First-principles data

SbS2 (space group C2/m), -1% biaxial strain in the (001) plane by SCAN+rVV10 → volume per atom 22.9 Å³/atom
Ga2PbBr6 (space group R3), -1.5% biaxial strain in the (0001) plane by rVV10 → energy difference ΔE with respect to the unstrained lattice 1.459 meV per atom, avg. in-plane stress (+ = tension) -0.493 GPa
Zn2CdS2Se (space group C222), +1% biaxial strain in the (001) plane by HSE06 (remark: without LO-TO splitting) → ω_max(Γ) 313 cm^-1
Rb3CuI2 (space group Immm), on the lattice of Rb3AuI2 by HSE03 → computed minimum direct band gap 2.562 eV
AuTaTiC (space group R3m) by PBEsol → electronic DOS in a window of about ±0.2 eV centered on the Fermi energy 0.360 states/eV per atom, Fermi velocity averaged over the Fermi surface 2.454 10⁵ m/s, shear modulus (VRH average) 78.23 GPa, E_Hill 207.7 GPa, stiffness matrix element C11 318.7 GPa, stiffness matrix element C12 122.3 GPa
fcc Ir (space group Fm-3m), -0.8% biaxial strain in the (111) plane by r2SCAN → room-temperature resistivity 4.4 μΩ·cm; vs experiment: unstrained Ir (Fm-3m): resistivity = 5.3 μΩ cm (298 K, near room temperature)
AlAgO2 (space group Pna21), -1.2% biaxial strain in the (001) plane by PBEsol → volume per atom 12.4 Å³/atom; vs experiment: unstrained AlAgO2 (Pna21): volume = 12.73 Å³/atom (diffraction)
NbAs (space group I41md), -1% biaxial strain in the (110) plane by CHGNet 0.3.0 (machine-learned potential) (remark: without LO-TO splitting) → ω_max(Γ) 173 cm^-1; vs experiment: unstrained NbAs (body-centred tetragonal, non-centrosymmetric (C4v), I41md): highest zone-centre phonon = 275 cm⁻¹ (single crystal, 300 K, Raman spectroscopy)
Sn2CdAs2 (space group R-3m), +1.5% shear strain between [11-20] and [1-100] by LDA → electronic DOS in a window of about ±0.2 eV centered on the Fermi energy 0.276 states/eV per atom, energy difference ΔE with respect to the unstrained lattice 0.554 meV per atom, shearing stress 0.502 GPa
RhTiSi (space group Pnma) by r2SCAN+rVV10 → electronic DOS in a window of about ±0.4 eV centered on the Fermi energy 0.693 states/eV per atom
Al2In2P3As (space group P-4m2) by r2SCAN → computed electronic band gap 1.55 eV
Hf3WS8 (space group P-6m2) by rVV10 → formation enthalpy -1.27 eV/atom
InCsO2 (space group R3m) by TM → computed electronic band gap 2.28 eV
Pt2EuSrGe6 (space group Amm2) by PBEsol → vL (polycrystal) 4.021 km/s, transverse wave speed cT in a polycrystalline solid 2.051 km/s, Debye characteristic temperature from elastic data 252.4 K
Cd3AgLa2 (space group P-6m2), at 1.5 GPa by PBEsol (remark: without LO-TO splitting) → ω_max(Γ) 146 cm^-1
NaAlS2 (space group R3m) by r2SCAN → cell parameter a 3.536 Å, length of lattice vector c 19.93 Å, ρ_calc 2.634 g/cc, average nearest-neighbor distance 2.537 Å
LaRuSn (space group P4/nmm) by HSE06 → stiffness matrix element C33 100.9 GPa, stiffness matrix element C44 16.35 GPa, ν_VRH 0.296
Pb3SnSe3Te (space group R3m) by PBEsol → volume per atom 29.0 Å³/atom
AgH3NI (space group P21/m) by TM → formation enthalpy -0.34 eV/atom
Al5CuCo (space group Cm) by EAM (force field) → lowest ω_opt(Γ) (< 0 if imaginary) 105.1 cm^-1
CdMgS2 (space group Pmn21), +2.4% uniaxial strain along [001], other dimensions held by r2SCAN+D3(BJ)-ATM (remark: without LO-TO splitting) → ω_max(Γ) 346 cm^-1
SnNa2GeBr6 (space group R3) by HSE06 → computed electronic band gap 2.36 eV
AlPd2LaMg (space group I-4m2) by HSE06 → lowest ω_opt(Γ) (< 0 if imaginary) 81.28 cm^-1
ordered CdS0.875Se0.125 (space group P3m1) by r2SCAN → lowest ω_opt(Γ) (< 0 if imaginary) 19.28 cm^-1, average lattice thermal conductivity at room temperature 6.920 W/(m·K), κph(300 K) perpendicular to the c axis 7.697 W/(m·K), c-axis κ_lat at room temperature 5.366 W/(m·K), directionally averaged lattice thermal conductivity at room temperature without isotope scattering 7.162 W/(m·K)
Ba2MgInZn2Ga4 (space group C222) by CHGNet 0.3.0 (machine-learned potential) (remark: without LO-TO splitting) → ω_max(Γ) 165 cm^-1
TlAgTe (space group P4/nmm) by PET-OMat-S (machine-learned potential) → volume per atom 30.3 Å³/atom; vs experiment: TlAgTe (Pnma): volume = 27.63 Å³/atom (diffraction)
CdMnS2 (space group Pmm2) by r2SCAN+rVV10 (remark: not the ground state) → formation enthalpy -0.97 eV/atom
RbIBr2 (space group P63/mmc) by PBEsol → volume per atom 53.2 Å³/atom
Pd (space group Fm-3m), -1.5% biaxial strain in the (111) plane by rMS-RPBEl → electronic DOS in a window of about ±0.2 eV centered on the Fermi energy 2.033 states/eV per atom, Fermi velocity averaged over the Fermi surface 3.139 10⁵ m/s, polarization-averaged intraband plasma energy 7.636 eV, intraband plasma energy for polarisation parallel to the basal plane 7.884 eV, unscreened plasma frequency along c 7.115 eV, bulk resistivity × MFP, directional mean 4.231 10⁻¹⁶ Ω m²; vs experiment: unstrained Pd (Fm-3m): plasma energy = 5.67 eV (from infrared Drude fit, optical), plasma energy = 6.5 eV (crystalline, Drude fit)
GaCuRu (space group P4/nmm) by HSE06 → lowest ω_opt(Γ) (< 0 if imaginary) 75.55 cm^-1
Pd2AgIn4Sr (space group Immm) by r2SCAN → lowest ω_opt(Γ) (< 0 if imaginary) 45.17 cm^-1
PbTiSr2O6 (space group C2/m) by HSE06 → computed minimum direct band gap 3.262 eV